First-principles data

In6N2P3As (Cm) / DFT-PBEsol / computed band gap 0.00 eV
MoO6SrTe (P312) / DFT-HSE06 / computed band gap 1.79 eV
ordered Ta0.625Nb0.375 (Im-3m) / DFT-r2SCAN / computed band gap 0.00 eV
Br6PdS2 (P-1), at p = 2 GPa / optB88-vdW / computed band gap 0.58 eV
TiNbCo2Cu (Ama2) / HISS / computed band gap 0.00 eV
CaIrO3-type Ga2O3 (Cmcm) / DFT-r2SCAN / computed band gap 2.21 eV; vs expt.: Ga2O3 (β, C2/m): band gap 4.6 eV
Ag2InSbSe4 (Cccm) / DFT-HSE06 / computed band gap 0.00 eV
C18H22Al2O4Se2 (P-1), at 2 GPa / HSE06+D3 / computed band gap 4.57 eV
Ge4NiPdPt6 (Pm) / DFT-r2SCAN / computed band gap 0.00 eV
chalcopyrite AgAlSe2 / DFT-HSE06 / computed band gap 2.33 eV; vs expt.: band gap 2.7 eV (powder, diffuse reflectance)
BaO6PbTi2 (Amm2), [010] axis strained by +2.4%, remaining dimensions unchanged / HSE03 / computed band gap 3.50 eV
Ba2ZnUO6 (Fm-3m) / M08-HX / computed band gap 7.40 eV